Task: estimate the LDA result for a (110) slab of tetragonal TaCoAl2 (P4/mmm, #123) (8.0 Å film) (remark: doubtful: it includes the strain energy of another functional's geometry).
Answer: surface energy per unit area 2.63 J/m^2

Q: What does PBEsol give for a (100) slab of orthorhombic AgGaO2 (Pna21, #33) (5.5 Å film)?
A: The surface energy per unit area is 0.77 J/m^2.

Q: What does LDA give for a (11-20) slab of trigonal Ti3Pt2NiGe3 (P3m1, #156) (4.1 Å film) (remark: doubtful: it includes the strain energy of another functional's geometry)?
A: The surface energy per unit area is 2.25 J/m^2.

Q: What does HSE06 give for a (11-20) slab of hexagonal ZrCuAl (P-6m2, #187) (4.2 Å film) (remark: doubtful: it includes the strain energy of another functional's geometry)?
A: The surface energy per unit area is 1.84 J/m^2.

Task: estimate the PBEsol result for a (110) slab of tetragonal TiRuRhZn (P4mm, #99) (4.3 Å film).
Answer: surface energy per unit area 2.25 J/m^2

Task: estimate the PBEsol result for a (110) slab of tetragonal Mg3Sc4Al (P4/mmm, #123) (4.9 Å film).
Answer: surface energy per unit area 1.20 J/m^2

Task: estimate the r2SCAN result for a (11-20) slab of rhombohedral HgAsP (R3m, #160) (3.5 Å film).
Answer: surface energy per unit area 0.43 J/m^2

Task: estimate the HSE06 result for a (110) slab of tetragonal WPd2Ag (P4/mmm, #123) (5.9 Å film) (remark: doubtful: it includes the strain energy of another functional's geometry).
Answer: surface energy per unit area 1.79 J/m^2

Task: estimate the HSE06 result for a (010) slab of orthorhombic InGaPAs (Pmm2, #25) (10.2 Å film).
Answer: surface energy per unit area 0.64 J/m^2

Task: estimate the PET-MAD-S 1.6 (machine-learned potential) result for the (001) surface of V8Mo3 (C2/m) (11.3 Å film).
Answer: surface energy per unit area 3.24 J/m^2

Task: estimate the PBEsol result for a (110) slab of monoclinic Cu2HfS3 (C2/m, #12) (10.8 Å film).
Answer: surface energy per unit area 0.64 J/m^2

Task: estimate the r2SCAN result for a (100) slab of monoclinic Ba2ThAg2Se5 (C2/m, #12) (6.3 Å film).
Answer: surface energy per unit area 0.56 J/m^2

Q: What does HSE06 give for a (010) slab of orthorhombic BaO3 (Aea2, #41) (10.7 Å film)?
A: The surface energy per unit area is 0.38 J/m^2.

Q: What does r2SCAN+D3(BJ)+SOC give for a (11-20) slab of hexagonal TiPo (P63/mmc, #194) (5.6 Å film) (remark: doubtful: it includes the strain energy of another functional's geometry)?
A: The surface energy per unit area is 0.74 J/m^2.

Task: estimate the r2SCAN+D4 result for a (0001) slab of rhombohedral Ag2Al3 (R-3m, #166) (10.8 Å film) (remark: doubtful: it includes the strain energy of another functional's geometry).
Answer: surface energy per unit area 1.30 J/m^2

Task: estimate the LDA result for the (11-20) surface of HgZn2S2Se (R3m) (7.9 Å film) (remark: doubtful: it includes the strain energy of another functional's geometry).
Answer: surface energy per unit area 0.42 J/m^2

Task: estimate the HSE12s result for the (010) surface of Sr2CaAu (Pnma) (5.2 Å film) (remark: doubtful: it includes the strain energy of another functional's geometry).
Answer: surface energy per unit area 0.41 J/m^2

Q: What does Stillinger-Weber (force field) give for a (11-20) slab of rhombohedral Cd3HgS2Se2 (R3m, #160) (10.5 Å film)?
A: The surface energy per unit area is 0.77 J/m^2.

Q: What does HSE06 give for a (100) slab of orthorhombic BeGeN2 (Pna21, #33) (12.9 Å film)?
A: The surface energy per unit area is 2.18 J/m^2.

Task: estimate the r2SCAN+SOC result for a (100) slab of monoclinic Cs2Tl3Cl5 (C2/m, #12) (6.7 Å film) (remark: doubtful: it includes the strain energy of another functional's geometry).
Answer: surface energy per unit area 0.19 J/m^2

Q: What does HSE06 give for the (110) surface of NbVMo3 (Cmcm) (8.5 Å film) (remark: doubtful: it includes the strain energy of another functional's geometry)?
A: The surface energy per unit area is 3.17 J/m^2.

Task: estimate the r2SCAN result for a (110) slab of tetragonal Ru4RhAl5 (P4/m, #83) (9.4 Å film).
Answer: surface energy per unit area 2.82 J/m^2

Q: What does EAM (force field) give for a (10-11) slab of rhombohedral Ta6Co7 (R-3m, #166) (8.2 Å film)?
A: The surface energy per unit area is 2.37 J/m^2.

Q: What does PET-OMat-S+D3(BJ) (machine-learned potential) give for a (100) slab of tetragonal Rb2GeBr2I2 (I4/mmm, #139) (13.6 Å film)?
A: The surface energy per unit area is 0.21 J/m^2.

Task: estimate the PET-OMAD-S (machine-learned potential) result for a (11-20) slab of rhombohedral Pb2CdSnSe4 (R3m, #160) (10.5 Å film).
Answer: surface energy per unit area 0.40 J/m^2

Q: What does MACE-MPA-0 (machine-learned potential) give for the (110) surface of DyTl (Pm-3m) (8.0 Å film)?
A: The surface energy per unit area is 0.73 J/m^2.

Task: estimate the SevenNet-l3i5 (machine-learned potential) result for a (110) slab of tetragonal Pt (I4/mmm, #139) (7.1 Å film).
Answer: surface energy per unit area 1.19 J/m^2
As measured, Pt (Fm-3m) has a mean surface energy of 2.49 J/m² (by extrapolating the liquid's surface tension to 0 K).

Task: estimate the r2SCAN+rVV10 result for a (001) slab of monoclinic La2Ni3Si2 (C2/m, #12) (11.9 Å film) (remark: doubtful: it includes the strain energy of another functional's geometry).
Answer: surface energy per unit area 1.64 J/m^2

Task: estimate the HSE12s result for the (100) surface of Ru2CuAl3 (P4/nmm) (6.3 Å film) (remark: doubtful: it includes the strain energy of another functional's geometry).
Answer: surface energy per unit area 2.04 J/m^2

Task: estimate the PBEsol+SOC result for a (100) slab of orthorhombic Pu (Fddd, #70) (9.6 Å film).
Answer: surface energy per unit area 2.41 J/m^2

Task: estimate the optB88-vdW result for a (110) slab of tetragonal LaAuCuGa2 (P4/nmm, #129) (8.7 Å film) (remark: doubtful: it includes the strain energy of another functional's geometry).
Answer: surface energy per unit area 1.24 J/m^2

Q: What does PET-MAD-S 1.6 (machine-learned potential) give for a (010) slab of monoclinic SrRhBi (P21/m, #11) (9.0 Å film)?
A: The surface energy per unit area is 0.85 J/m^2.